Computed values

HSE predicts that the orthorhombic Bi2CdBa2(100) surface in Cmc2_1 (t_film = 10.0 Å) has a mean NN distance of 3.136 Å, a geometric slab thickness excluding atomic radii of 8.139 Å and a shortest interatomic distance d_min of 2.896 Å.

GGA-PBEsol predicts that Rh2ZnGe in Fm-3m has a volume of 13.3 A^3/atom.

TASK predicts that trigonal ZnCdMgSe3 in P3m1 has a me* of 0.19 m₀.

r²SCAN+SOC predicts that the (10-10) surface of AuCu in R-3m (12.2 Å film) has an electron work function of 4.88 eV.

TM gives a (11-20) film of PdTe (about 10 Å thick, with Fe for the outermost Pd) an average DOS within approximately ±0.2 eV of the Fermi level of 0.693 states/eV per atom and a highest spin magnetic moment among all atomic sites of 2.114 μ_B.

GGA-PBEsol gives cubic SnBaO3 in Pm-3m a volume of 14.0 A^3/atom. Experiment gives it a volume of 13.87 Å³/atom (diffraction).

r²SCAN gives a substitutional As impurity at the S site (site 3 of 3) in a sheet of In2S3 (1 out of 12) (remark: doubtful) an E_vac − E_VBM of 6.32 eV.

GGA-PBEsol gives the trigonal CrLiRb2I6(10-10) surface in P-3m1 (t_film = 20.5 Å) an E_vac − E_VBM of 5.14 eV.

optB88-vdW predicts that trigonal Ga6Ti10N in P-31m has an average DOS within approximately ±0.4 eV of the Fermi level of 0.935 states/eV per atom.

rVV10 gives a neutral vacant Se site (next to 2 Mo and 1 Ti) in orthorhombic Mo2TiWSe8 in Pmm2 (supercell of 24 atoms) an average DOS within approximately ±0.4 eV of the Fermi level of 0.282 states/eV per atom.

MACE-MPA-0 (machine-learned potential) predicts that monoclinic SiGeC3 in Cm has a Voigt–Reuss–Hill shear modulus of 109.2 GPa, an E_VRH of 271.2 GPa, a highest Gamma-point phonon wavenumber of the calculated cell of 842.5 cm^-1, a ΔE_mix vs. Cm Si2C3 and Cm Ge2C3 of -28.03 meV per atom, a polycrystalline Poisson's ratio ν (Hill average) of 0.242 and a longitudinal acoustic velocity (polycrystalline average) of 8.577 km/s.

HSE gives a neutral vacant Ni site (next to 4 Fe and 8 Ni) in tetragonal Ni5Pd2Fe in I4/mmm (supercell size: 32 atoms, reference: pure elements) (remark: doubtful: it includes the strain energy of another functional's geometry) a formation enthalpy of 1.09 eV.

r²SCAN+rVV10 gives a substitutional Pb impurity at the Sc site (site 2 of 2) in tetragonal AlInSc2N4 in P4mm (1 out of 8) (remark: doubtful: the moment doesn't fit the electron count, so bands are partly filled on this k-mesh) a net spin magnetic moment per cell of 0.762 μ_B and a highest spin magnetic moment among all atomic sites of 0.149 μ_B.

HSE predicts that Bi substituting for Cu (site 1 of 2) in BaCu3O4 in Cmmm (16.7% Bi) (remark: doubtful) has a net spin magnetic moment per cell of 2 μ_B and a highest spin magnetic moment among all atomic sites of 0.616 μ_B.

r²SCAN gives the (010) surface of Cu5Sb in C2/m (5.6 Å film) a mean NN distance of 2.487 Å, a geometric slab thickness excluding atomic radii of 4.683 Å and a shortest interatomic distance d_min of 2.432 Å.

mBEEF gives a slab cut parallel to the (010) plane of Al2BAs3 (roughly 11 angstroms thick, using the ordered phase's crystallographic axes, outermost arsenic atoms replaced by antimony) an electron work function of 4.11 eV.